| Formula | Space group | System | Functional | Remark | Volume [Å³/atom] | experimental value |
|---|---|---|---|---|---|---|
| La4ZnCd2HgSi4 | C2 | at 4.5 GPa | PBEsol | - | 22 | - |
| Sc4GaC2Bi | P-6m2 | - | r2SCAN+rVV10 | - | 18 | - |
| K3NaAg2SbBi | Imm2 | - | PBEsol | - | 32 | - |
| FePd₂Ni₅ | I4/mmm | - | PBEsol | - | 12 | - |
| Ta₃Ag | Pm-3n | - | HSE06 | - | 18 | - |
| WOBr₄ | I4 | ε_biax = -0.75% in the (001) plane | r2SCAN+rVV10 | - | 26 | - |
| Bi₂ScS₄I | C2/m | - | PET-MAD-S 1.6 (machine-learned potential) | - | 27 | - |
| TaNi₃ | P6₃/mmc | - | r2SCAN | - | 12 | TaNi3 (Pmmn): volume 12.22 Å³/atom (diffraction) |
| LaIrCoSi2 | I-4m2 | - | MACE-MPA-0 (machine-learned potential) | - | 17 | - |
| TaNb3P8 | P1 | +2.4% biaxial strain in the (001) plane | PBEsol | - | 16 | - |
| HfPdCu | I4mm | - | BEEF-vdW | - | 16 | - |
| CH₃Cl | P2₁/c | under 4 GPa pressure | rVV10 | - | 10 | - |
| InAl₅As₄Sb₂ | P3m1 | - | SOGGA | - | 25 | - |
| HfSi₂O₆ | C222 | - | r2SCAN | - | 17 | - |
| Hf₉Pd₁₁ | I4/m | - | r2SCAN | - | 18 | - |
| Po₃Sb₂ | R-3m | - | r2SCAN+D3(BJ) | - | 34 | - |
| BaIrPb | P4/nmm | at 8 GPa | r2SCAN+SOC | - | 26 | - |
| Pb2HfNbO6 | Fm-3m | - | LDA | - | 13 | - |
| Mn₂FeNi₉ | P-3m1 | - | PET-OMat-S (machine-learned potential) | - | 11 | - |
| 36H-SiC | - | ε_biax = -1.5% in the (0001) plane | PBEsol | - | 10 | unstrained SiC (P3m1): volume 10.33 Å³/atom (diffraction) |
| Au₂CdSiS₂Se₂ | C2 | - | PBEsol | - | 23 | - |
| θ-Al₂Cu | I4/mcm | - | r2SCAN | - | 14 | volume 14.96 Å³/atom (diffraction) |
| Zn₃HfSnO₇ | I4mm | - | r2SCAN | - | 13 | - |
| Al₂Te₂S₃ | C2/m | - | PBEsol+D3 | doubtful: it relaxed to a cell whose proportions differ from the given one's by over 8% | 24 | - |